DFT results

| Compound | Space group | Case | Theory | Remark | Bulk modulus K [GPa] | observed |
|---|---|---|---|---|---|---|
| cubic Sc2O3 | Ia-3 | - | vdW-DF3-opt2 | - | 177 | bulk modulus 189 GPa (powder, equation of state) |
| alpha-ferric oxide | - | - | BEEF-vdW | - | 168 | bulk modulus 207 GPa (corundum type (alpha), single crystal, single-crystal XRD compression) |
| calcite CaCO3 | R-3c | - | r2SCAN | - | 83 | bulk modulus 74 GPa (calcite) |
| orthorhombic perovskite OsNaO3 | - | - | MS2 | - | 166 | bulk modulus 152 GPa (orthorhombic perovskite, synchrotron XRD compression to 41 GPa) |
| orthorhombic beryllium silicon nitride | - | on the r2SCAN structure | AFQMC, under hydrostatic pressure | in a supercell of 16 atoms, carried to the infinite crystal by the RPA | 233 | - |
| PbAlO4B | Pnma | - | vdW-DF2, Reuss's bound, as under hydrostatic pressure | - | 64 | - |
| GdFe3(BO3)4 | R32 | - | LDA, Reuss's bound, as under hydrostatic pressure | - | 172 | - |
| calcium oxide | - | - | PBE0 | - | 115 | bulk modulus 105.9 GPa (rocksalt) |
| Re2C | P6_3/mmc | - | PET-MAD, Reuss's bound at 300 K, on a structure that the potential relaxed and DFT didn't | - | 360 | bulk modulus 375 GPa (single crystal, single-crystal XRD under compression) |
| niobium iron antimonide half-Heusler | - | - | PBEsol, Reuss's bound at 300 K, on the crystal relaxed again in that | - | 178 | - |
| hcp Tc | P63/mmc | - | revTPSS | - | 327 | bulk modulus 288 GPa (X-ray diffraction in a diamond anvil cell to 67 GPa) |
| iron oxychloride | Pmmn | - | r2SCAN+U+rVV10, Reuss's bound, as under hydrostatic pressure | - | 31 | bulk modulus 45 GPa (FeOCl type, 6 K, XRD equation of state) |
| chalcopyrite cadmium silicon phosphide | - | - | revPBE | - | 70 | bulk modulus 97 GPa (chalcopyrite) |
| rock-salt vanadium nitride | Fm-3m | - | rVV10 | - | 275 | VN (Fm-3m): bulk modulus 268 GPa (single crystal, film, Voigt-Reuss-Hill average of measured single-crystal elastic constants) |
| wolframite-type magnesium tungstate | - | - | PBEsol, Reuss's bound at 300 K, on the crystal relaxed again in that | - | 135 | bulk modulus 160 GPa (wolframite, powder, high-pressure x-ray diffraction) |
| zinc-blende InSb | F-43m | on the r2SCAN+rVV10 structure | AFQMC, under hydrostatic pressure | in a supercell of 8 atoms, carried to the infinite crystal by the RPA | 55 | bulk modulus 47 GPa (zincblende) |
| Ti3SiC2 | P63/mmc | - | PBE | - | 184 | bulk modulus 206 GPa (diamond-anvil cell XRD) |
| hcp cadmium | - | - | vdW-DF-cx, Reuss's bound, as under hydrostatic pressure | - | 50 | bulk modulus 46.7 GPa (298 K, isothermal) |
| nickel chromite | Fd-3m | - | r2SCAN | - | 189 | NiCr2O4 (I41/amd): bulk modulus 183 GPa (powder, 300 K, synchrotron XRD in helium-loaded diamond-anvil cell) |
| InZr2C MAX phase | P6_3/mmc | - | PBE0 | - | 130 | bulk modulus 127 GPa (MAX phase) |
| monoclinic CaSi2O5 | - | - | PET-OMat, Reuss's bound at 300 K, on a structure that the potential relaxed and DFT didn't | - | 150 | bulk modulus 178.2 GPa (titanite A2/a, isothermal, A2/a phase stable above about 0.2 GPa, K' fixed at 4, high-pressure X-ray diffraction) |
| potassium chloride | - | - | r2SCAN0 | - | 19 | bulk modulus 18.2 GPa (298 K, adiabatic) |
| half-Heusler ZrCoSb | F-43m | - | B3LYP | - | 136 | bulk modulus 135 GPa |
| barium zinc fluoride | Cmc2_1 | - | AM05, Reuss's bound, as under hydrostatic pressure | - | 55 | - |
| bixbyite yttrium oxide | - | - | revPBE+D3 | - | 141 | bulk modulus 145 GPa |
| rock-salt rubidium iodide | Fm-3m | - | PBE+D3 | - | 11 | bulk modulus 10.6 GPa (300 K) |
| AgYbGe | P-62m | - | vdW-DF2, Reuss's bound, as under hydrostatic pressure | - | 43 | - |
| InLi | Fd-3m | - | revPBE | - | 30 | bulk modulus 39 GPa (NaTl type) |
| Bi4Ge3O12 | I-43d | - | LAK | - | 60 | - |
| Y3Ga5O12 | Ia-3d | - | r2SCAN | - | 174 | bulk modulus 175 GPa (garnet, single crystal, from measured elastic constants, Brillouin scattering) |
| half-Heusler TiCoSb | F-43m | - | PBE0 | - | 165 | - |
| rock-salt LaTe | Fm-3m | - | r2SCANh | - | 60 | bulk modulus 60.6 GPa |